First-principles data

[HSE06 hybrid DFT] KH₃C₂O₆ [R3̄]: theoretical band gap = 7.14 eV
[r2SCAN meta-GGA] Pd₃Pb₂Te₂ (palladium lead telluride) [R3̄m]: mass density = 9.92 g/cc, E_hull (compound itself excluded from the hull) = 31 meV atom⁻¹, E_coh per atom = 3.59 eV/atom, electronic DOS g(E_F) = 0.53 per eV per atom; vs experiment: Pd3Pb2Te2 (pašavaite, orthorhombic, Pmmn): density 9.9 g/cm³
[r2SCAN+rVV10] K₂GeTeO₆ [R3]: total magnetic moment per atom = 0.00 μB/atom
[G0W0 with the Bethe-Salpeter equation (from r2SCAN)] Li2C2O4 [C2/m]: G0W0-BSE energy of the first direct exciton = 4.00 eV, theoretical electron–hole binding energy counted in the optical gap E_opt = 2.99 eV
[r2SCAN meta-GGA] silver metavanadate [C2/c]: V/N = 15.1 Å3/atom; vs experiment: volume 14.08 Å³/atom (diffraction)
[r2SCAN meta-GGA] TiVCoB₂ (titanium vanadium cobalt boride) [Cmmm]: mass density = 5.99 g/cc, E_hull (compound itself excluded from the hull) = 34 meV atom⁻¹, E_coh per atom = 6.04 eV/atom, electronic DOS g(E_F) = 0.32 per eV per atom
[r2SCAN+rVV10] Li2MnN2H2 [Ibam]: maximum local moment m_max = 3.65 Bohr magnetons, J_s = 0.00 T, min(E_non-FM) − E_FM = -526 meV per magnetic atom
[r2SCAN+rVV10] HfTeSe [Cm]: theoretical band gap = 0.23 eV
[r2SCAN meta-GGA] TiTaN2 [I41/amd]: modulus of elasticity in shear = 173.6 GPa, modulus of elasticity in tension = 442 GPa
[r2SCAN+U+rVV10] Fe₃F₈ (iron fluoride) [C2/m]: mass density = 3.79 g/cc, E_hull (compound itself excluded from the hull) = 79 meV atom⁻¹
[r2SCAN meta-GGA] Gd-Ir-Ag compound Gd₆IrAg₂ [P6̄2m]: heat of formation = -0.35 eV/atom
[r2SCAN+rVV10] Eu₃PI₃ [P2₁/m]: V/N = 35.7 Å3/atom
[r2SCAN+rVV10] Ba₂PbI₆ (barium lead iodide) [P6̄2m]: mass density = 5.87 g/cc, E_hull (compound itself excluded from the hull) = 14 meV atom⁻¹, E_coh per atom = 3.44 eV/atom
[r2SCAN+rVV10] NH₄Br₂ [P4/nmm]: heat of formation = -0.50 eV/atom
[r2SCAN meta-GGA] Ba₂MgUO₆ (barium magnesium uranium oxide) [Fm3̄m]: total magnetic moment per atom = 0.00 μB/atom
[HSE06 hybrid DFT] RbBe₂F₅ (rubidium beryllium fluoride) [C2]: theoretical smallest direct band-gap energy E_g,dir = 9.60 eV
[DFT (PBE)] Zr3Fe3Ga2Si [P-62m]: heat of formation = -0.51 eV/atom
[r2SCAN meta-GGA] CrTh₂ReN₆ (chromium thorium rhenium nitride) [Fm3̄m]: maximum local moment m_max = 1.60 Bohr magnetons, J_s = 0.00 T, absolute spin polarisation at the Fermi level = 0.0 %
[DFT (PBE)] CsAlGeO₄ [P31c]: heat of formation = -2.23 eV/atom
[DFT (PBE)] YRh₄Si₂ (yttrium rhodium silicide) [P4₂/mnm]: heat of formation = -0.89 eV/atom
[DFT (PBE)] TlTaO₃ (thallium tantalum oxide) [Fd3̄m]: mass density = 9.24 g/cc, E_hull (compound itself excluded from the hull) = -60 meV atom⁻¹, E_coh per atom = 6.16 eV/atom
[r2SCAN meta-GGA] gadolinium oxyfluoride [Pnma]: total magnetic moment per atom = 0.00 μB/atom
[DFT (PBEsol)] VMoO5 [P4/n]: bandwidth of the frontier d states = 0.78 eV, largest hopping integral in the frontier d bands = 0.094 eV, dimension of the network formed by the dominant hoppings t_ij = 2, spread in frontier d-orbital energies ε_d = 0.00 eV
[r2SCAN meta-GGA] Ca₂ReTcO₆ (calcium rhenium technetium oxide) [R3̄]: mass density = 6.52 g/cc, E_coh per atom = 5.86 eV/atom